First-principles data

compound & symmetry & system & expt. & theory & remark & result \\
\hline
K6Zn3O & C2/m & - & - & GGA-PBEsol & - & energy of formation -0.2 eV per atom \\
Cr2NNiPt & #123 & - & - & HSE06 hybrid DFT & doubtful: the cell and its end members may not have kept one structure & energy of mixing from Ni3PtN and Cr3PtN in the Pm-3m structure -571.6 meV/atom \\
bismuth indate & #33 & ε_biax = +1.2% in the (001) plane & BiInO3 (Pna21): a = 5.955, b = 5.602, c = 8.386 Å (diffraction, on the paper's own axes) & r2SCAN meta-GGA & - & lattice constant a 6.036 Å; lattice constant b 5.692 Å; lattice constant c 8.304 Å; density 8.656 g/cm³; mean distance to the nearest neighbour 2.164 Å; shortest distance from In to its first shell of neighbours 2.135 Å \\
Hf2Mo & Cmcm & -1% uniaxial strain along [010] & - & GGA-PBEsol & - & lowest optical phonon at the zone centre (negative if imaginary) 69.24 cm⁻¹ \\